{"compound": "Gd2O3", "space_group": "Ia-3", "method": "PBE+D3", "local spin moment on Gd [Bohr magnetons]": 6.79}
{"compound": "Ba4Ge3S9Cl2", "space_group": "#173", "lab value": "volume 27.96 Å³/atom (293 K, diffraction)", "method": "PBE0", "mean atomic volume [Å³/atom]": 28.9}
{"compound": "V2CaO6", "space_group": "#12", "system": "single point on the r2SCAN geometry", "method": "HSE06 with spin-orbit coupling", "calculated minimum direct energy gap [eV]": 4.53}
{"compound": "ZnMn2As2", "space_group": "#164", "system": "single point on the r2SCAN geometry", "method": "r2SCAN0", "calculated minimum direct energy gap [eV]": 2.05}
{"compound": "tetragonal rutile SnO2", "lab value": "a = 4.72, c = 3.18 Å (powder, room-temperature XRD)", "method": "optB86b-vdW", "unit cell dimension a [Å]": 4.787, "c-axis length [Å]": 3.229}
{"compound": "CrSmO3", "space_group": "#62", "method": "revPBE+D3", "speed of sound for longitudinal waves [km s⁻¹]": 6.46, "transverse speed of sound [km s⁻¹]": 3.51, "characteristic Debye temperature Θ [K]": 518}
{"compound": "pyrochlore-type Zr2La2O7", "lab value": "shear modulus 94.2 GPa (pyrochlore, ceramic, 298 K, fully dense value, ultrasonic pulse-echo), Young's modulus 236.2 GPa (polycrystal, 95.5% dense, pulse-echo), Poisson's ratio 0.268 (pyrochlore, 298 K, ultrasonic pulse-echo)", "method": "rev-vdW-DF2", "shear modulus of a randomly oriented polycrystal [GPa]": 85.7, "effective isotropic Young modulus Y [GPa]": 219, "isotropic Poisson ratio ν": 0.276, "elastic modulus C11 [GPa]": 270, "elastic modulus C12 [GPa]": 109, "elastic modulus C13 [GPa]": 109}
{"compound": "Re2C", "space_group": "#194", "method": "r2SCAN+D3", "formation enthalpy [eV atom⁻¹]": -0.10}
{"compound": "WCaSr2O6", "space_group": "#14", "lab value": "optical gap 3.6 eV (at room temperature, from the onset of optical absorption)", "method": "r2SCAN+D3", "calculated E_gap [eV]": 3.61}
{"compound": "InNaTe2", "space_group": "#140", "method": "revTPSS", "calculated minimum direct energy gap [eV]": 0.92}
{"compound": "Mn3Al2Si3O12", "space_group": "Ia-3d", "lab value": "shear modulus 96.3 GPa (Brillouin scattering), Poisson's ratio 0.274 (garnet, single crystal, 298 K, Hill average of single-crystal constants, resonance), C11 309.5 GPa (spessartite, garnet, single crystal, 298 K, 95 mol% spessartite), C12 113.5 GPa (spessartite, garnet, single crystal, 298 K, 95 mol% spessartite)", "method": "BEEF-vdW", "shear modulus of a randomly oriented polycrystal [GPa]": 83.9, "effective isotropic Young modulus Y [GPa]": 214, "isotropic Poisson ratio ν": 0.276, "elastic modulus C11 [GPa]": 275, "elastic modulus C12 [GPa]": 102, "elastic modulus C13 [GPa]": 102}
{"compound": "potassium red bronze (Mo3KO9)", "method": "optB86b-vdW", "calculated minimum direct energy gap [eV]": 0.73}
{"compound": "spinel Cr2HgSe4", "method": "r2SCAN+D3", "remark": "D3 may have made this false", "formation enthalpy [eV atom⁻¹]": -0.73}
{"compound": "η-carbide-type Ni2Ti4O", "method": "BEEF-vdW", "formation enthalpy [eV atom⁻¹]": -1.04}
{"compound": "Na2CdSnS4", "space_group": "C2", "method": "B3LYP", "calculated E_gap [eV]": 3.19}
{"compound": "B2 RuHf", "space_group": "#221", "lab value": "volume 16.77 Å³/atom (diffraction)", "method": "r²SCAN", "mean atomic volume [Å³/atom]": 16.8}